First-principles data

compound; space group; system; expt.; theory; result
Cl3 Cs1 Li2; P-4m2; -; -; PBEsol; "lowest Γ-point phonon frequency excluding acoustic modes (imaginary reported as negative) 67.37 cm^-1; ε∞ (isotropic average) 2.741; directionally averaged long-wavelength refractive index 1.656; optical birefringence (extraordinary minus ordinary) -0.007"
ordered Mg0.25Zn0.75O; Pm; +1.5% strain along [001], no Poisson relaxation; -; PBEsol; "average nearest-neighbor distance ⟨dNN⟩ 1.981 Å; shortest center-to-vertex distance in the O coordination polyhedron 1.971 Å; first-shell O bond distance (max.) 2.001 Å"
Na2CuSbS4; Amm2; -; -; r2SCAN; D(E) averaged from about 0.2 eV below to about 0.2 eV above EF 0.616 states/eV per atom
As2 Cs3 Na6 O12 Sb1; I222; +3% shear, axes [010] and [001]; -; r2SCAN; electron band mass 0.53 m0
Ir2 Nb3 Ti3; Pmm2; -; -; r²SCAN-L; V/N 16 Å3/atom
Cu14 Mo1 V1; Imm2; -; -; PET-OMat-S (machine-learned potential); lowest Γ-point phonon frequency excluding acoustic modes (imaginary reported as negative) 84.58 cm^-1
CoIr3Ge2; P-6m2; at 8 GPa; -; r2SCAN; ΔV/V0 -2.822 %
HfScIr2; P4/mmm; -; -; PBEsol; "D(E) averaged from about 0.4 eV below to about 0.4 eV above EF 0.701 states/eV per atom; relative energy vs. Fm-3m ordering 6.282 meV per atom"
SC16 gallium(III) arsenide; -; -; GaAs (F-43m): volume = 22.59 Å³/atom (diffraction); PBEsol+D3; V/N 21 Å3/atom
CsRbLa2O4; P-6m2; -; -; SevenNet-l3i5 (machine-learned potential); "isotropic shear modulus μ (Hill approximation) 27.09 GPa; Hill Young's modulus EH 71.09 GPa; stiffness matrix element C11 136.8 GPa; stiffness matrix element C12 54.68 GPa; stiffness matrix element C13 26.29 GPa; stiffness matrix element C33 96.12 GPa"
C1 In2 Mo2; P6_3/mmc; -; -; BEEF-vdW; D(E) averaged from about 0.2 eV below to about 0.2 eV above EF 0.552 states/eV per atom
NaCl-type cadmium(II) sulfide; -; -; -; PBEsol; relative energy vs. the P3m1 polymorph 83.38 meV per atom